First-principles data

Q: What does r2SCAN+rVV10 give for trigonal Sn₃PtSe₈ (space group P3̄m1, No. 164) (remark: doubtful: two programs disagree under rev-vdW-DF2)?
A: The c is 24.06 Å.

Task: estimate the DFT (PBEsol) result for As incorporated on the O sublattice (As(O)) (next to 2 Hf) in tetragonal Ba₂HfZrO₆ (space group P4/mmm, No. 123) (substituted fraction x = 1/18).
Answer: c 8.377 Å, average nearest-neighbor distance at the 2-coordinate dopant site 2.544 Å and atomic volume change ΔΩ/Ω0 4.846 %

Q: What does rVV10 give for hexagonal AlB₃N₄ (space group P6̄m2, No. 187) (remark: doubtful)?
A: The c is 13.36 Å.

Task: estimate the rev-vdW-DF2 result for trigonal TiMoSeTe₃ (space group P3m1, No. 156) (remark: doubtful).
Answer: c 13.50 Å

Q: What does DFT (PBEsol) give for Fe incorporated on the Pd sublattice (Fe(Pd)) in tetragonal RuPd₂NiGe₂ (space group P4̄m2, No. 115) (substituted fraction x = 1/8)?
A: The c is 6.335 Å, the average nearest-neighbor distance at the 13-coordinate dopant site is 2.871 Å and the atomic volume change ΔΩ/Ω0 is -0.423 %.

Q: What does DFT (PBE) give for tetragonal ordered Mo₀.₅W₀.₅O₃ (space group P4mm, No. 99) (remark: doubtful)?
A: The c is 4.106 Å.

Task: estimate the PBE+D3(BJ) result for substitutional As (As(Te)) in t-Te ((0001)-oriented, in-plane biaxial strain of +1%, 1 of 27 sites doped) (remark: doubtful: the k-mesh, or the interpolation on it, may be too coarse).
Answer: c 5.938 Å, average nearest-neighbor distance at the 2-coordinate dopant site 2.748 Å and atomic volume change ΔΩ/Ω0 -1.208 %

Q: What does DFT (PBE) give for F incorporated on the O sublattice (F(O)) in low quartz (SiO₂) (substituted fraction x = 1/18)?
A: The c is 5.397 Å, the average nearest-neighbor distance at the 2-coordinate dopant site is 2.095 Å and the atomic volume change ΔΩ/Ω0 is 6.170 %.

Task: estimate the DFT (PBEsol) result for monoclinic MgGeO₂ (space group Pm, No. 6) (remark: doubtful).
Answer: c 6.621 Å

Q: What does DFT (PBE) give for Ga incorporated on the Si sublattice (Ga(Si)) in tetragonal Si₂CGe (space group P4̄m2, No. 115) (Ga doping level: 6.25%)?
A: The c is 5.270 Å, the average nearest-neighbor distance at the 2-coordinate dopant site is 2.140 Å and the atomic volume change ΔΩ/Ω0 is -0.460 %.

Q: What does DFT (PBEsol) give for As incorporated on the S sublattice (As(S)) (7-fold site) in orthorhombic Cs₂S₃ (space group Cmc2₁, No. 36) (As doping level: 16.7%) (remark: doubtful)?
A: The c is 8.020 Å.

Task: estimate the DFT (PBE) result for tetragonal TaNbAs₂O₁₀ (space group P4mm, No. 99) (remark: doubtful).
Answer: c 4.061 Å

Task: estimate the rVV10 result for rhombohedral C (space group R3̄m, No. 166) (remark: doubtful: the cell's symmetry or starting geometry may have kept it from a lower structure).
Answer: c 20.82 Å, ρ_calc 2.176 g/cm³ and average interlayer spacing 3.470 Å
Measurements on C (phase not stated) find a density of 2.3 g/cm³ (293 K, lower of two allotrope values).

Q: What does rev-vdW-DF2 give for Pb incorporated on the Sb sublattice (Pb(Sb)) (site 2 of 2) in trigonal GeBi₂Sb₂Te₇ (space group P3m1, No. 156) (Pb doping level: 16.7%) (remark: doubtful)?
A: The c is 23.83 Å.

Q: What does DFT (PBEsol) give for P incorporated on the O sublattice (P(O)) in t-ZrO₂ (substituted fraction x = 1/16)?
A: The c is 5.233 Å, the average nearest-neighbor distance at the 2-coordinate dopant site is 2.417 Å and the atomic volume change ΔΩ/Ω0 is 7.018 %.

Task: estimate the rev-vdW-DF2 result for Sb incorporated on the Pb sublattice (Sb(Pb)) (site 3 of 3) in tetragonal MgPb₃O₄ (space group P4mm, No. 99) (substituted fraction x = 1/12) (remark: doubtful).
Answer: c 9.006 Å

Task: estimate the DFT (PBE) result for Sn incorporated on the Bi sublattice (Sn(Bi)) in rhombohedral NaBiH₆ (space group R3̄, No. 148) (substituted fraction x = 1/4) (remark: doubtful).
Answer: c 14.88 Å

Task: estimate the DFT (PBE) result for Cu substituting for Mn (site 2 of 2) in Mn6IrPt (space group P-6m2) (under +1% of biaxial strain in the (0001) plane, 8.33% Cu) (remark: doubtful: the cells may be in different spin or electronic states, so their differences needn't come from the stated change).
Answer: c 4.229 Å, average nearest-neighbor distance at the 12-coordinate dopant site 2.636 Å and atomic volume change ΔΩ/Ω0 5.274 %

Q: What does DFT (PBE) give for Ga incorporated on the In sublattice (Ga(In)) in rhombohedral ordered Al₀.₅In₀.₅ (space group R3̄m, No. 166) (substituted fraction x = 1/16) (remark: doubtful)?
A: The c is 14.90 Å and the atomic volume change ΔΩ/Ω0 is -1.559 %.

Task: estimate the DFT (PBE) result for Hg incorporated on the Ag sublattice (Hg(Ag)) in rhombohedral Ag₃BO₃ (space group R3̄c, No. 167) (substituted fraction x = 1/12) (remark: doubtful).
Answer: c 14.33 Å

Task: estimate the DFT (PBEsol) result for Cl incorporated on the O sublattice (Cl(O)) (next to 2 Ta) in tetragonal K₂TaNbO₆ (space group P4/mmm, No. 123) (Cl doping level: 16.7%).
Answer: c 7.942 Å, average nearest-neighbor distance at the 2-coordinate dopant site 2.280 Å and atomic volume change ΔΩ/Ω0 13.42 %

Task: estimate the DFT (PBE) result for Sb incorporated on the S sublattice (Sb(S)) in rhombohedral GeS (space group R3m, No. 160) (biaxial ε∥ = -3% on (0001), 25% Sb) (remark: doubtful).
Answer: c 11.86 Å

Q: What does DFT (PBE) give for N incorporated on the O sublattice (N(O)) in t-HfO₂ (biaxial ε∥ = +1% on (001), 12.5% N)?
A: The c is 5.377 Å, the average nearest-neighbor distance at the 2-coordinate dopant site is 2.143 Å and the atomic volume change ΔΩ/Ω0 is 3.144 %.

Q: What does DFT (PBEsol) give for Te incorporated on the As sublattice (Te(As)) (next to 1 Al and 3 Ga) in orthorhombic Ga₂AlAs₃ (space group Imm2, No. 44) ((001)-oriented, in-plane biaxial strain of +0.75%, 1 of 15 sites doped) (remark: doubtful)?
A: The c is 5.701 Å.

Q: What does DFT (PBE) give for Sb incorporated on the Cd sublattice (Sb(Cd)) (next to 4 Te) in tetragonal ordered CdSe₀.₄Te₀.₆ (space group I4̄m2, No. 119) (Sb doping level: 20%)?
A: The c is 34.55 Å, the average nearest-neighbor distance at the 4-coordinate dopant site is 3.110 Å and the atomic volume change ΔΩ/Ω0 is 4.557 %.

Q: What does DFT (PBE) give for rhombohedral Cs₂O (space group R3̄m, No. 166) (remark: doubtful)?
A: The c is 22.76 Å.
In experiments on it, a = 4.256, c = 18.99 Å (diffraction).

Task: estimate the DFT (PBEsol) result for P incorporated on the O sublattice (P(O)) in tetragonal Sc₂BiO₄Cl (space group P4/mmm, No. 123) (P doping level: 6.25%).
Answer: c 9.373 Å, average nearest-neighbor distance at the 2-coordinate dopant site 2.418 Å and atomic volume change ΔΩ/Ω0 4.542 %

Q: What does DFT (PBEsol) give for tetragonal PbTiO3 (space group P4mm) (remark: doubtful)?
A: The c is 4.258 Å.
Measurements on it find a = 3.9, c = 4.14 Å (tetragonal perovskite (E2_1)).

Task: estimate the DFT (PBE) result for In incorporated on the Hg sublattice (In(Hg)) (next to 4 S) in rhombohedral Cd₃Hg₂S₄Se (space group R3m, No. 160) (In doping level: 25%) (remark: doubtful).
Answer: c 51.95 Å

Q: What does r2SCAN+D3(BJ) give for I incorporated on the Te sublattice (I(Te)) (3-fold site) in rhombohedral Sb₂Te₃ (substituted fraction x = 1/21) (remark: doubtful: the k-mesh, or the interpolation on it, may be too coarse)?
A: The c is 30.84 Å.

Task: estimate the rev-vdW-DF2 result for H incorporated on the O sublattice (H(O)) (site 1 of 5) in orthorhombic SnWO₅ (space group Pmma, No. 51) (H doping level: 10%) (remark: doubtful).
Answer: c 15.15 Å and atomic volume change ΔΩ/Ω0 2.798 %

Q: What does PBE+D3(BJ) give for O1-CoO2 (space group P-3m1) (remark: doubtful: the pseudopotential, basis or grid may have caused an error)?
A: The c is 4.347 Å, the ρ_calc is 5.063 g/cm³ and the average interlayer spacing is 4.347 Å.
In experiments on it, a = 2.82, c = 4.238 Å (X-ray powder diffraction).